According to GFN1-xTB (tight binding), h-boron nitride (ε = +3% along [11-20], all other strain components zero) (remark: without LO-TO splitting) has a maximum zone-center phonon frequency (no LO-TO splitting) of 1191 cm-1. Experiment gives unstrained BN (hexagonal, AA' stacking, P63/mmc) a highest zone-centre phonon of 1366 cm⁻¹ (Raman spectroscopy). According to DFT-PBEsol, Ba<sub>2</sub>TiVS<sub>6</sub> (space group P-3m1, #164) (-1.5% isotropic strain within the (11-20) plane) (remark: doubtful: the k-mesh, or the interpolation on it, may be too coarse) has an electronic DOS in a window of about ±0.2 eV centered on the Fermi energy of 0.285 states/eV per atom. According to BLYP, PtPdSi (space group F-43m) (+3% biaxial strain in the (001) plane, other dimensions held) (remark: doubtful) has an E(ε) − E(0) of 25.18 meV atom⁻¹. At the PW91 level, LiHfZr<sub>2</sub> (space group Pmm2, #25) (-0.75% [001] uniaxial strain) shows an electronic DOS in a window of about ±0.2 eV centered on the Fermi energy of 1.238 states/eV per atom and a Fermi velocity averaged over the Fermi surface of 2.429 10⁵ m/s. According to HSE06+D3(BJ), InAlPAs (space group R3m) has a computed band gap of 1.39 eV. At the DFT-PBEsol level, RuPdNi<sub>2</sub>Si<sub>2</sub>Ge<sub>2</sub> (space group Pm, #6) shows an avg. NN distance at the Ru site (10 neighbors) of 2.617 angstrom. According to DFT-PBE, ZnTiO<sub>3</sub> (zinc metatitanate) (space group Pna2<sub>1</sub>, #33) ((001) biaxial strain, ε<sub>∥</sub> = +3%, ε<sub>⊥</sub> = 0) has a nearest-neighbor distance averaged over all atoms of 1.898 angstrom. At the DFT (LDA) level, ordered GaTe<sub>0.5</sub>Se<sub>0.5</sub> (space group P6<sub>3</sub>mc, #186) (remark: doubtful) shows an electron band mass of 0.08 m₀. According to BLYP, LuGa3 (space group Pm-3m) (+4.5% uniaxial strain along [111]) has a volume per atom of 20.6 Å3/atom. As measured, unstrained LuGa3 (Pm-3m) has a volume of 18.11 Å³/atom (diffraction). At the DFT-PBEsol level, ordered Sn<sub>0.5</sub>Si<sub>2.5</sub>Ge<sub>2</sub>C (space group Pm, #6) (-1.5% isotropic strain within the (001) plane) shows a unit-cell parameter a of 7.293 angstrom, a b-axis length of 3.009 angstrom, a unit cell dimension c of 9.494 angstrom, a density of 4.585 g/cm³, a nearest-neighbor distance averaged over all atoms of 2.146 angstrom and a shortest center-to-vertex distance in the Si coordination polyhedron of 1.846 angstrom. At the mBJ level, ordered In<sub>0.5</sub>Ga<sub>0.5</sub>S (space group I222, #23) shows an electron band mass of 0.38 m₀. At the DFT-PBEsol level, L12 PdFe<sub>3</sub> (remark: doubtful) shows a Fermi velocity averaged over the Fermi surface of 2.955 10⁵ m/s. At the DFT-PBE level, Ti<sub>2</sub>TaVSi<sub>4</sub> (space group Pmm2, #25) shows a unit-cell parameter a of 2.924 angstrom, a b-axis length of 8.223 angstrom, a unit cell dimension c of 4.938 angstrom, a density of 6.154 g/cm³, a nearest-neighbor distance averaged over all atoms of 2.621 angstrom and a shortest center-to-vertex distance in the Ti coordination polyhedron of 2.623 angstrom. According to PBEsol+D3(BJ), ordered Sn<sub>0.5</sub>Ge<sub>0.5</sub>Si<sub>2</sub>P<sub>4</sub> (space group Pm, #6) (in the unit cell of SnGeSi<sub>4</sub>As<sub>8</sub>) has a computed band gap of 0.00 eV. According to DFT-PBEsol, Pb<sub>2</sub>RuTaO<sub>6</sub> (space group P4/mmm, #123) (+2% [001] uniaxial strain) has a unit-cell parameter a of 3.987 angstrom, a unit cell dimension c of 8.116 angstrom, a density of 10.20 g/cm³, a nearest-neighbor distance averaged over all atoms of 2.128 angstrom, a shortest center-to-vertex distance in the O coordination polyhedron of 1.993 angstrom and a largest O–ligand distance in the first coordination shell of 2.063 angstrom. According to vdW-DF-cx, Ta<sub>3</sub>Mn<sub>3</sub>Sb<sub>2</sub> (space group Pmm2, #25) has a magnetic moment of 0.68 μB/atom. According to DFT-PBEsol, ordered InP<sub>0.25</sub>Sb<sub>0.75</sub> (space group P3m1, #156) (-0.8% isotropic strain within the (0001) plane) has a unit-cell parameter a of 4.452 angstrom, a unit cell dimension c of 14.85 angstrom, a density of 5.575 g/cm³, a nearest-neighbor distance averaged over all atoms of 2.706 angstrom, a shortest center-to-vertex distance in the P coordination polyhedron of 2.559 angstrom and a largest P–ligand distance in the first coordination shell of 2.664 angstrom. According to hybrid DFT (HSE06), BeZn3Te4 (space group P3m1) (+3.6% shear strain between [1-100] and [0001]) has a computed smallest valence-to-conduction band gap at the same k-point of 2.516 eV. According to DFT-PBEsol, CrN (chromium mononitride) (space group I4/mmm, #139) (-2.4% [110] uniaxial strain) has an electronic DOS in a window of about ±0.4 eV centered on the Fermi energy of 0.645 states/eV per atom. At the optB88-vdW level, ordered In<sub>0.75</sub>Al<sub>0.25</sub>N (space group Pm, #6) shows a reciprocal of the direction-averaged inverse hole effective mass of 0.185 m₀. At the WC level, Cu<sub>3</sub>Ti<sub>4</sub>O<sub>12</sub> (space group Im-3, #204) (in the unit cell of Cu<sub>3</sub>Sn<sub>4</sub>O<sub>12</sub>) shows an electronic DOS in a window of about ±0.4 eV centered on the Fermi energy of 0.365 states/eV per atom. At the DFT (r2SCAN) level, MgHfHg<sub>6</sub> (space group P-6m2, #187) (ε = -2.25% along [0001], all other strain components zero) shows an electronic DOS in a window of about ±0.2 eV centered on the Fermi energy of 0.430 states/eV per atom, an E(ε) − E(0) of 3.947 meV atom⁻¹ and a uniaxial tensile stress (negative in compression) of -2.830 GPa. At the rev-vdW-DF2 level, MoSeTe (space group P-3m1, #164) shows a heat of formation of -0.44 eV atom⁻¹. At the HSE06+D3(BJ)-ATM level, InGaSe<sub>3</sub> (space group R32, #155) (in the unit cell of InGaS<sub>3</sub>) shows a computed smallest valence-to-conduction band gap at the same k-point of 1.276 eV.